DFT results

Calculations on the (100) surface of HfO2 in Pca21 (7.9 Å film) with HSE06@PBE yield a theoretical smallest direct gap of 5.900 eV. When bulk HfO2 (monoclinic, P21/c) is measured, the smallest direct gap is 5.61 eV (powder, 300 K, diffuse reflectance).